Computed values

MgCo2P2 (space group Fmmm) / DFT-HSE06 / V/N: 12 Å3/atom
Zr2HfPdSi4 (space group Pm) / DFT-PBEsol / V/N: 17 Å3/atom
CaMn2O8 (space group #164) / rVV10 / V/N: 15 Å3/atom
ordered P2Se2.75S0.25 (space group #1) / rev-vdW-DF2 (remark: doubtful: it relaxed to a cell whose proportions differ from the given one's by over 8%) / V/N: 24 Å3/atom
PdAu6Al (space group #69) / DFT-HSE06 / V/N: 17 Å3/atom
ZrTiNbN3 (space group C2/c) / DFT-r2SCAN / V/N: 11 Å3/atom
FePdNi (space group #187) / DFT-r2SCAN / V/N: 13 Å3/atom
SrIrSi (space group #129) / MACE-MPA-0 (machine-learned potential) (remark: doubtful: it relaxed to a cell whose proportions differ from the given one's by over 8%) / V/N: 23 Å3/atom
Ta4VMo (space group I4/mmm) / HISS / V/N: 17 Å3/atom
cubic inverse perovskite Ca3GeO / DFT-r2SCAN / V/N: 21 Å3/atom [expt.: volume = 21.14 Å³/atom (diffraction)]
WSiGe (space group #153) / DFT-PBEsol / V/N: 14 Å3/atom
TlGeSbBr6 (space group P312) / PET-OMat-S (machine-learned potential) / V/N: 38 Å3/atom
NbNi8 (space group #139) / DFT-PBEsol / V/N: 11 Å3/atom
Ni2ZnSn4 (space group #12) / r2SCAN+rVV10 / V/N: 19 Å3/atom
ZrRuIrRh (space group #47) / MACE-MPA-0 (machine-learned potential) / V/N: 16 Å3/atom
K2NaGaH6 (space group #225) / HSE12s / V/N: 13 Å3/atom
CsKSe (space group #129) / PET-OMat-S (machine-learned potential) / V/N: 41 Å3/atom
Ti2TaMoC3 (space group #2) / DFT-PBEsol / V/N: 12 Å3/atom
Ni2Sn (space group P63/mmc) / DFT-r2SCAN / V/N: 14 Å3/atom
ScBiSe (space group #129) / DFT-PBEsol / V/N: 24 Å3/atom
InAl2BAs4 (space group R3m) / PET-OMAD-S (machine-learned potential) / V/N: 22 Å3/atom
Zr2TiZn3 (space group #123) / DFT-PBEsol / V/N: 17 Å3/atom
CoS2 (space group #205) / DFT-PBEsol / V/N: 13 Å3/atom [expt.: volume = 14.16 Å³/atom (295 K, diffraction)]
Yb2NbAsO8 (space group #119) / DFT-PBEsol / V/N: 13 Å3/atom